r2SCAN meta-GGA predicts that Zn4P2Se (I-4m2, #119) has a volume of 19.3 Å³/atom.
r2SCAN meta-GGA predicts that ZrCuH3 (Cmcm, #63) has a volume of 8.2 Å³/atom.
r2SCAN meta-GGA predicts that Zn2SnSiSb4 (I-4) has a volume of 29.4 Å³/atom.
DFT (PBEsol) predicts that LiBeSb (P6_3mc, #186) has a volume of 16.5 Å³/atom. Measurements on it find a volume of 16.78 Å³/atom (diffraction).
r2SCAN meta-GGA gives ZrTiInN (P-3m1) a volume of 16.0 Å³/atom.
r2SCAN meta-GGA predicts that LiCaSb (Pnma) has a volume of 24.6 Å³/atom.
r2SCAN meta-GGA predicts that ScCuGe (P63mc) has a volume of 16.3 Å³/atom.
r2SCAN+rVV10 gives CsInSBr2 (P2_1/c, #14) a volume of 36.1 Å³/atom.
r2SCAN meta-GGA gives NaDyTi2O6 (Pmc21) a volume of 11.0 Å³/atom.
HSE06 hybrid DFT predicts that Cs2HfCl6 (P-3m1, #164) has a volume of 32.9 Å³/atom.
r2SCAN meta-GGA predicts that LiLaAg2P2 (P-3m1) has a volume of 18.9 Å³/atom.
r2SCAN meta-GGA predicts that Sc2CuGa (Fm-3m, #225) has a volume of 17.9 Å³/atom.
r2SCAN+rVV10 predicts that TlLaCd2Se4 (R-3m, #166) has a volume of 30.2 Å³/atom.
r2SCAN+rVV10 predicts that AgWO3(OH)·H2O (P21) has a volume of 10.3 Å³/atom.
r2SCAN+rVV10 predicts that LiCl3 (Pnma, #62) has a volume of 25.6 Å³/atom.
r2SCAN meta-GGA gives SrReN3 (R3c) a volume of 12.9 Å³/atom.
r2SCAN+rVV10 gives LiBa2AlS4 (P21/m) a volume of 24.6 Å³/atom.
r2SCAN+rVV10 predicts that CsI(IO3) (P-1, #2) has a volume of 26.0 Å³/atom.
DFT (PBEsol) predicts that SrCaInN (Cmcm, #63) has a volume of 23.6 Å³/atom.
r2SCAN meta-GGA gives RhTi4N3 (R-3m) a volume of 10.9 Å³/atom.
r2SCAN+rVV10 predicts that BaAs2 (P2_1/c, #14) has a volume of 29.9 Å³/atom. When BaAs2 (Pc) is measured, the volume is 28.99 Å³/atom (diffraction).
r2SCAN+rVV10 predicts that ZnIn2S4 (P3m1) has a volume of 22.5 Å³/atom. Measurements on ZnIn2S4 (R3m) find a volume of 22.65 Å³/atom (diffraction).
DFT (PBEsol) gives LiSrTl (P6_3/mmc, #194) a volume of 28.4 Å³/atom.
r2SCAN meta-GGA gives NiPdBe2 (Fm-3m, #225) a volume of 9.9 Å³/atom.
r2SCAN+rVV10 predicts that Ni3In2Pb (P6/mmm, #191) has a volume of 17.2 Å³/atom.
r2SCAN meta-GGA predicts that LaPdH3 (Pm-3m, #221) has a volume of 11.3 Å³/atom.
r2SCAN meta-GGA gives ScZr2MoAg2 (P4/mmm, #123) a volume of 19.6 Å³/atom.
r2SCAN meta-GGA predicts that CsRb2AlF6 (P2_1/m, #11) has a volume of 17.9 Å³/atom.
r2SCAN meta-GGA gives Li2PtP (F-43m) a volume of 12.4 Å³/atom.
r2SCAN meta-GGA gives YO (Fm-3m, #225) a volume of 13.8 Å³/atom.
r2SCAN meta-GGA predicts that PrThB4C4 (P4/m, #83) has a volume of 11.2 Å³/atom.
r2SCAN meta-GGA predicts that Li2LuYO4 (P4/mmm) has a volume of 10.6 Å³/atom.